Calculated properties

Compound & Space group & Theory & Lattice constant a [angstrom] & experimental value \\
\hline
Ni2ZrSn & Fm-3m & LAK & 6.359 & a = 6.266 Å (diffraction) \\